{"formula": "monoclinic IrCu2Al6", "sg": "P2/m", "xc": "PET-OMAD-S (machine-learned potential)", "formation energy [eV per atom]": -0.25}
{"formula": "trigonal Pb2GeTe3", "sg": "P3m1", "xc": "PBEsol", "formation energy [eV per atom]": -0.26}
{"formula": "orthorhombic Ta2O5", "sg": "Cmmm", "xc": "GLLB-SC", "hole mass (harmonic mean over directions) [m_e]": 2.657}
{"formula": "rhombohedral In2GaAlS6", "sg": "R3", "case": "R3-ordered, unlike-pair fraction 12%", "xc": "HSE06+D3(BJ)-ATM", "remark": "doubtful: it includes the strain energy of another functional's geometry", "energy relative to the R3 order with 75% unlike pairs [meV/atom]": -0.198}
{"formula": "RuIr2Co2", "sg": "I4/mmm", "xc": "PBEsol", "density of states within about 0.2 eV of the Fermi level [states/eV per atom]": 1.110, "spin polarisation near the Fermi level [%]": -17.76, "largest spin moment on one atom [μB]": 1.524}
{"formula": "rhombohedral NiCu6Al", "sg": "R-3m", "xc": "LDA", "volume [Å³ per atom]": 11.2}
{"formula": "matlockite PbFCl", "experimental value": "a = 4.106, c = 7.23 Å (matlockite), density = 7.05 g/cm³ (matlockite)", "xc": "r2SCAN", "lattice constant a [Å]": 4.107, "lattice constant c [Å]": 7.251, "density [g/cm³]": 7.106, "mean distance to the nearest neighbour [Å]": 2.719}
{"formula": "rhombohedral Mg3ZnO4", "sg": "R-3m", "case": "uniaxially strained by -0.5% along [11-20]", "xc": "rigid-ion Morse (force field)", "remark": "without LO-TO splitting", "highest zone-center phonon [cm⁻¹]": 719}
{"formula": "rhombohedral TlFeO3", "sg": "R-3c", "case": "spins antiparallel between neighbouring (0001) planes", "experimental value": "TlFeO3 (Pnma): volume = 11.28 Å³/atom (diffraction)", "xc": "PBE", "volume [Å³ per atom]": 12.0}
{"formula": "wurtzite CdTe", "sg": "P63mc", "case": "+0.5% uniaxial strain along [1-100]", "xc": "PET-OMat-S+D3(BJ) (machine-learned potential)", "energy relative to the unstrained cell [meV/atom]": 0.091, "uniaxial stress, positive in tension [GPa]": 0.172}
{"formula": "hexagonal WMo3Se8", "sg": "P-6m2", "xc": "rVV10", "volume [Å³ per atom]": 21.4}
{"formula": "SiGe", "sg": "Pmma", "case": "-3% biaxial strain in the (010) plane", "xc": "rSCAN", "lowest optical phonon at the zone centre (negative if imaginary) [cm⁻¹]": 101.1}
{"formula": "GaAlAsSb", "sg": "R3m", "case": "+0.8% biaxial strain in the (0001) plane", "xc": "PBEsol", "lattice constant a [Å]": 4.222, "lattice constant c [Å]": 20.44, "density [g/cm³]": 4.632, "mean distance to the nearest neighbour [Å]": 2.523, "shortest distance from Ga to its first shell of neighbours [Å]": 2.548, "longest distance from Ga to its first shell of neighbours [Å]": 2.646}
{"formula": "wüstite (FeO)", "case": "uniaxially strained by +1.5% along [111]", "experimental value": "FeO (Fm-3m): ordered moment = 4.03 μB (for Fe, for the composition Fe₀.₉₉O, at 8 K, by neutron diffraction, on a powder)", "xc": "PBE", "density of states within about 0.2 eV of the Fermi level [states/eV per atom]": 0.655, "mean Fermi velocity [10⁵ m/s]": 2.970, "spin polarisation near the Fermi level [%]": -99.38, "largest spin moment on one atom [μB]": 3.736, "energy relative to the unstrained cell [meV/atom]": 0.705, "uniaxial stress, positive in tension [GPa]": 1.389}
{"formula": "WMoS4", "sg": "P-6m2", "xc": "rev-vdW-DF2", "formation energy [eV per atom]": -1.01}
{"formula": "tetragonal GaInAl2N4", "sg": "P4/mmm", "case": "under an applied pressure of 4 GPa", "xc": "PBE+D3", "calculated smallest direct gap [eV]": 2.471}